Calculated properties

Calculations on S on O's site in α-PbO2-type GeO2 [Pbcn] (in the growth that favours it most) with r2SCAN with HSE06 band edges (remark: further charges may be stable) yield a formation energy with Fermi level in mid gap of 3.63 eV. With r2SCAN, we obtain for the tetragonal Sr3In2O6 (103) surface [I4/mmm, no. 139] (Sr termination above 2 O) a surface energy of 1.00 J/m2. Calculations on the tetragonal La9Ru4In5 (101) surface [I4/mmm, no. 139] (La termination above In) with r2SCAN yield a work function of 2.53 eV. Calculations on the (01-12) surface of YbAgO2 [R-3m] (ending in O over YbAg) with r2SCAN yield an outer atoms move out from slab middle (O) of -0.16 Å. With r2SCAN, we obtain for the neutral molybdenum vacancy in monoclinic Mo2SbS2 [P21/m, no. 11] (site 2e at 0.34 0.25 0.52, Mo-rich) a unrelaxed formation energy of 2.60 eV and a change of net moment of 0.0 μB. With r2SCAN+rVV10, we obtain for the monoclinic As2Se3 (021) surface (half a layer of Se termination above 2 As (out of As3Se2), Se (out of AsSe), AsSe (out of As2Se), Se, Se, As, half a layer of Se and 2 Se, from the bulk band edges) an electron affinity of 3.89 eV. With r2SCAN, we obtain for the D03 Fe3Ga (111) surface [Fm-3m, no. 225] (half a layer of Fe termination above Ga and, on the other side, half a layer of Fe termination above Fe and Fe) a mean surface energy of 2.13 J/m² and a mean tensile surface stress averaged over directions of 1.7 N/m. Calculations on the rhombohedral Sn3Se4 (0001) surface [R-3m, no. 166] (Se termination above Sn) with r2SCAN+rVV10 yield a cleavage energy of 20.6 meV/Å² and a tensile surface stress averaged over directions of 0.3 N/m. Calculations on the orthorhombic CeRuB2 (100) surface [Pnma, no. 62] (Ru termination above 2 B) with r2SCAN yield an outer atoms move out from slab middle (Ru) of -0.31 Å. Calculations on the orthorhombic V5Ge (010) surface [Cmmm, no. 65] (VGe termination above V) with r2SCAN yield a work function of 3.90 eV. Calculations on the selenium vacancy in beta-InSe with r2SCAN+rVV10 with HSE06 band edges yield a transition level above valence band (0/-1) of 1.12 eV and a transition level below conduction band (0/-1) of 0.08 eV. With r2SCAN, we obtain for the (10-10) surface of PKU-5 (Al4B6O15) (ending in 2 O over B3O3 (out of B4O4), Al, B, O, 2 O (out of BO2) and O, from the bulk band edges) an electron affinity of 1.36 eV. In the lab, Mn2P (P-62m) shows a volume of 12.26 Å³/atom (diffraction). With r2SCAN, we obtain for Fe2P-type Mn2P a volume of 12.4 Å³/atom. With r2SCAN, we obtain for C on Si's site next to interstitial H in 3C-SiC [F-43m] a binding energy (positive if they attract) (C_Si(0) + H_i(+1) → C_Si–H_i(+1)) of 1.61 eV. With r2SCAN, we obtain for the rocksalt ScSe (110) surface (ScSe termination above ScSe) a work function of 3.08 eV. Calculations on a dilute Ni solute in C15 TiCo2 [Fd-3m] with r2SCAN (remark: it replaces Ti) yield a heat of solution at saturation of 0.01 eV, a change of volume of -4.1 Å³ per solute atom and a solute moment of 0.3 μB. Calculations on iron diffusing interstitially in β-Ga2O3 (q = +2, unpaired electrons: 4) with HSE06 (remark: In earlier runs, with structures that HSE06 relaxed itself, its barrier was 0.40 eV, so r2SCAN's may not suit this or the later methods; this method missed its lab check) yield a migration barrier (along [0 1 0]) of 0.11 eV. With r2SCAN, we obtain for the trigonal Mg2NbRh3 (0001) surface [P-3m1, no. 164] (half a layer of Rh termination above Mg) a surface energy of 1.81 J/m2. Calculations on a silicon dopant on a boron site in H-LaBO3 [P21/m, no. 11] with HSE06 yield a transition level above valence band (+1/-1) of 3.91 eV and a transition level below conduction band (+1/-1) of 2.34 eV. Calculations on tetragonal GdTe2 [P4/nmm, no. 129] with r2SCAN+rVV10 yield a calculated band gap of 0.00 eV. With HSE06, we obtain for the orthorhombic Ba2InAlSe5 (100) surface [Cmc21, no. 36] (Ba2InAlSe5 termination above Ba2InAlSe5, from the bulk band edges) an ionization energy of 5.26 eV. Calculations on the triclinic C3H4KN3OS3 (011) surface [P-1, no. 2] (H (out of HN) termination above S (out of HS), H (out of HS), N (out of HN) and C) with r2SCAN+rVV10 yield a tensile surface stress averaged over directions of 0.2 N/m. Calculations on the orthorhombic Sn2IF3 (100) surface [Cmcm, no. 63] (Sn2IF3 termination above Sn2IF3, from the bulk band edges) with HSE06 yield an electron affinity of 2.49 eV. With r2SCAN, we obtain for a random substitutional alloy of YMgAl1−xInx (x = 0.238) [P-62m, no. 189] a mixing energy of 1.3 meV/atom, an interaction parameter of 0.022 eV per shared site, a density of 3.70 g/cm³ and a volume above Vegard's law of 0.0 %. Calculations on a lanthanum dopant on a calcium site in rhombohedral Sr6CaZr(BO3)6 [R-3, no. 148] with r2SCAN with HSE06 band edges (remark: further charges may be stable) yield a transition level above valence band (+1/0) of 4.48 eV and a transition level below conduction band (+1/0) of 1.60 eV. With r2SCAN, we obtain for the orthorhombic HoRu2SiC (001) surface [Cmcm, no. 63] (Ru termination above C and, on the other side, HoSi termination above Ru) a mean surface energy of 2.24 J/m² and a mean tensile surface stress averaged over directions of 1.4 N/m. With r2SCAN+rVV10, we obtain for the cubic Rb3BiSe3 (100) surface [P213, no. 198] (Se termination above Rb) an outer atoms move out from slab middle (Se) of 0.00 Å. When BaO (Fm-3m) is measured, the electron affinity is 1.3 eV. Calculations on the rocksalt BaO (210) surface (BaO termination above BaO, from the bulk band edges) with r2SCAN yield an electron affinity of 0.75 eV. With r2SCAN with HSE06 band edges, we obtain for a native oxygen interstitial in monoclinic YCo3O6 [C2/m, no. 12] (in equilibrium with the phases into which the crystal would decompose) (remark: further charges may be stable) a formation energy with Fermi level at valence band top (charge 0) of 2.40 eV, a formation energy with Fermi level at valence band top (charge -1) of 4.49 eV and a formation energy with Fermi level at valence band top (charge -2) of 7.18 eV. With r2SCAN with HSE06 band edges, we obtain for a native silver interstitial in monoclinic AgMnO4 [P21/c, no. 14] (in equilibrium with the phases into which the crystal would decompose) a formation energy with Fermi level at valence band top (charge +1) of -0.46 eV and a formation energy with Fermi level at valence band top (charge 0) of 0.81 eV. Calculations on a fluorine dopant on a tellurium site in orthorhombic MgCd3Te4 [Amm2, no. 38] (site 2b at 0.5 0 0.12) with r2SCAN+rVV10 with HSE06 band edges yield a transition level above valence band (+1/-1) of 1.30 eV and a transition level below conduction band (+1/-1) of 0.61 eV. Calculations on a dilute Ti impurity in MnP-type NiGe with r2SCAN (remark: it replaces Ge) yield a heat of solution at saturation of 1.69 eV and a change of volume of 0.7 Å³ per solute atom.